Simulation summary

formula & symmetry & system & method & remark & result & lab value \\
\hline
La3 Mg1 & Pm3̄m, #221 & - & DFT-r2SCAN & - & mean Fermi velocity 3.772 10⁵ m/s; shear modulus (Hill average) 19.77 GPa; Young's modulus (Hill average) 48.67 GPa; elastic constant C11 52.24 GPa; elastic constant C12 19.11 GPa; elastic constant C44 22.25 GPa & - \\
Heusler Co₂FeSi & - & - & DFT-PBEsol & - & mean Fermi velocity 2.819 10⁵ m/s; elastic constant C11 283.2 GPa; elastic constant C12 197.2 GPa; elastic constant C44 144.8 GPa; largest spin moment on one atom 2.726 μB & ordered moment = 2.6 μB (L2_1 full Heusler, for Fe, 300 K, XMCD at L2) \\
Al1 Cd3 & P4/mmm, #123 & - & DFT-PBE & doubtful & mean Fermi velocity 12.44 10⁵ m/s & - \\
Ba1 Sn1 & Cmcm, #63 & - & DFT-PBEsol & doubtful & mean Fermi velocity 3.108 10⁵ m/s & - \\
CaCuOS & Pmmm & - & PBE+U & - & mean Fermi velocity 5.898 10⁵ m/s & - \\
C1 Ge3 & P3m1, #156 & +1.6% (0001) biaxial strain & DFT-PBE & doubtful & mean Fermi velocity 4.119 10⁵ m/s & - \\
Al2 Co1 Ru1 & Fm3̄m, #225 & - & DFT-PBEsol & - & mean Fermi velocity 4.580 10⁵ m/s & - \\
HfZrN2 & P-6m2 & -0.75% uniaxial strain along [1-100] & DFT-PBEsol & doubtful & mean Fermi velocity 4.825 10⁵ m/s & - \\
MgEu & Pm-3m & -3% uniaxial strain along [001] & DFT (LDA) & - & mean Fermi velocity 4.740 10⁵ m/s; largest spin moment on one atom 7.213 μB & - \\
Cd1 Sb2 Si1 & P4/mmm, #123 & lattice fixed to that of CuSiSb₂ & DFT-PBE & doubtful & mean Fermi velocity 10.68 10⁵ m/s & - \\
Br1 Co2 P1 & P6̄m2, #187 & -1.5% (0001) biaxial strain & DFT-r2SCAN & - & mean Fermi velocity 2.196 10⁵ m/s; energy relative to the unstrained cell 5.425 meV/atom; mean in-plane stress, positive in tension -4.032 GPa & - \\
Hf1 Mo1 N2 & P3̄m1, #164 & -1% (101̄0) biaxial strain & DFT-PBE & doubtful & mean Fermi velocity 3.407 10⁵ m/s & - \\
AgInOSe & Pmm2 & at 2 GPa & DFT (LDA) & doubtful & mean Fermi velocity 6.491 10⁵ m/s & - \\
Al1 Ba1 Pt1 & P6̄m2, #187 & - & DFT-PBE & doubtful & mean Fermi velocity 3.709 10⁵ m/s & - \\
Co1 Fe1 & R3̄m, #166 & -0.75% [0001] uniaxial strain & DFT-PBEsol & - & mean Fermi velocity 2.701 10⁵ m/s; largest spin moment on one atom 2.370 μB; energy relative to the unstrained cell 0.583 meV/atom; uniaxial stress, positive in tension -2.129 GPa & unstrained Fe0.5Co0.5 (B2, Pm-3m): ordered moment = 3 μB (for Fe, ordered alloy, approximate value, polarised neutron diffraction) \\
CeO & Fm-3m & -1% biaxial strain in the (111) plane & PBE+SOC & - & mean Fermi velocity 1.617 10⁵ m/s & - \\
cadmium telluride & P6₃/mmc, #194 & lattice fixed to that of MnTe & RPBE & - & mean Fermi velocity 4.495 10⁵ m/s & - \\
Cu3Au-type Pt₃Zn & - & +1% [001] uniaxial strain & AM05 & doubtful & mean Fermi velocity 4.066 10⁵ m/s & - \\
SnGe & P63/mmc & - & DFT-r2SCAN & doubtful & mean Fermi velocity 10.12 10⁵ m/s; energy relative to the I-4m2 structure 23.76 meV/atom & - \\
In3Ga & Cmmm & - & WC & doubtful & mean Fermi velocity 10.69 10⁵ m/s & - \\
Heusler FeCo₂Ge & Fm3̄m, #225 & - & DFT-PBEsol & - & mean Fermi velocity 2.548 10⁵ m/s; largest spin moment on one atom 2.752 μB; Drude plasma energy (mean over directions) 5.940 eV; resistivity times mean free path, ρλ (mean over directions) 8.336 10⁻¹⁶ Ω m² & - \\
Ag2 In1 Sn1 & P6̄m2, #187 & +1.5% strain along the [0001] axis, no transverse cell relaxation & DFT-PBEsol & doubtful & mean Fermi velocity 9.368 10⁵ m/s & - \\
hcp Ir & P63/mmc & at 10 GPa & TPSS & doubtful & mean Fermi velocity 5.448 10⁵ m/s & - \\
L12 FeNi3 & Pm-3m & - & WC & doubtful & mean Fermi velocity 3.195 10⁵ m/s & - \\